Computed values

ilmenite nickel titanium oxide, uniaxial strain ∥ [1-100]: +4.5%
functional: PBEsol+SOC
remark: not the ground state
magnetization M: 0.40 μ_B/atom
measured: unstrained NiTiO3 (R-3): saturation moment per atom = 0.446 μB (in a saturating field, 1.5 K, pulsed-field magnetisation)

PtMn (Pm-3m)
functional: rSCAN
remark: not the ground state
magnetization M: 2.34 μ_B/atom

Mn<sub>3</sub>Co (Pm-3m), same cell size and shape as Mn<sub>3</sub>Ir
functional: PBEsol
magnetization M: 0.20 μ_B/atom

NbMoSeTe<sub>3</sub> (P3m1), +3% (0001) biaxial strain, out-of-plane dimension fixed
functional: r²SCAN+rVV10
remark: doubtful: two programs disagree under rVV10
magnetization M: 0.14 μ_B/atom

Co3HoB2 (No. 191), +1.5% uniaxial strain along [11-20]
functional: LDA+U
magnetization M: 0.67 μ_B/atom
measured: unstrained Co3HoB2 (P6/mmm): saturation moment per atom = 1.627 μB (magnetization at 4.2 K up to 7 T)

ScRuCo<sub>2</sub>C (P4/mmm), (001) biaxial strain, ε = +2%
functional: optB88-vdW
magnetization M: 0.20 μ_B/atom

MnZn<sub>2</sub>CoSe<sub>4</sub> (P-42m), uniaxial strain ∥ [001]: -0.75%
functional: HSE06
magnetization M: 1.00 μ_B/atom

Sc<sub>4</sub>NbV<sub>3</sub>Si<sub>4</sub> (I-42m)
functional: PBEsol
magnetization M: 0.10 μ_B/atom

Li<sub>2</sub>CrOF<sub>5</sub> (Cm), same cell size and shape as Li<sub>2</sub>MoOF<sub>5</sub>
functional: r2SCAN
magnetization M: 0.11 μ_B/atom

Ni<sub>3</sub>In (Pm-3m)
functional: BEEF-vdW
magnetization M: 0.17 μ_B/atom

AuMn<sub>2</sub>Zn (I-4m2)
functional: r2SCAN
remark: not the ground state
magnetization M: 2.03 μ_B/atom

Ag3CeBi2 (P-3m1)
functional: PBEsol
magnetization M: 0.16 μ_B/atom

L21 MnPd<sub>2</sub>In, at 10 GPa
functional: TPSS
magnetization M: 1.04 μ_B/atom

dicobalt boride (I4/mcm), (001) biaxial strain, ε = +0.8%
functional: PBEsol
magnetization M: 0.60 μ_B/atom
measured: unstrained Co2B (I4/mcm): saturation moment per atom = 0.507 μB (printed per 3d atom)

Cs2KMoBrF5 (I4mm), +3% biaxial strain in the (001) plane
functional: r²SCAN+D3(BJ)-ATM
magnetization M: 0.30 μ_B/atom

CoGa<sub>2</sub>Se<sub>4</sub> (I-42m)
functional: r²SCAN+rVV10
magnetization M: 0.00 μ_B/atom